[optB88-vdW] Sc2PtPd (P4/mmm, no. 123): near-Fermi-level density of states (DOS, window half-width ≈ 0.4 eV) = 0.691 states/eV per atom
[DFT-r2SCAN] NiSbTe (P213, no. 198), (001) facet, d_slab = 9.4 Å: surface energy = 0.4 J/m^2
[DFT-r2SCAN] ScVPd14 (P4/mmm, no. 123), neutral Pd-site vacancy (site 4 of 5), cell size N_atoms = 32: average outward displacement of the defect's nearest neighbors = -0.047 Å, maximum host-atom displacement = 0.103 Å
[HISS] FeAsSe (P21/c, no. 14), (010) facet, d_slab = 11.6 Å: calculated band gap = 0.4 eV; vs lab value: bulk FeAsSe (P21/c): band gap = 0.6 eV (Arrhenius slope of resistivity)
[PBEsol+SOC] RhPdNiAl (F-43m, no. 216): total magnetic moment per atom = 0.2 μ_B/atom
[SOGGA] LaNiRuGe2 (I-4m2, no. 119), (100) facet, d_slab = 8.1 Å (remark: doubtful: the cells may differ in a second way, such as a distortion that only some of them made, so their differences needn't come from the stated change): near-Fermi-level density of states (DOS, window half-width ≈ 0.2 eV) = 0.600 states/eV per atom
[DFT-HSE06] LaAu2ZnAl, (100)-cut slab, approximately 8 Å thick, with Ge on the outermost Al sites: near-Fermi-level density of states (DOS, window half-width ≈ 0.2 eV) = 0.432 states/eV per atom
[DFT-HSE06] Sc3Zn9Al2 (C2/m, no. 12), Lu-for-Sc substitution (12-fold site), 1-in-6 replacement: substitution energy E_sub = -0.1 eV
[DFT-r2SCAN] FeIr2 (C2/m), (100) surface, 14.0 Å film (remark: not the ground state; doubtful): surface energy = 2.8 J/m^2
[TASK] MgAgP (F-43m, no. 216): hole conductivity effective mass (directional harmonic mean) = 0.240 m_e
[DFT-r2SCAN] PbZr3O7 (P21/m, no. 11): mean interatomic distance between zirconium and its 6 nearest neighbouring atoms = 2.117 Å
[PBEsol+DMFT] PdAl (P213), Co substituting for Al, 1 in 16: largest long-lived d-shell local moment in the paramagnetic state = 1.736 μB, largest instantaneous d-electron local moment = 1.918 μB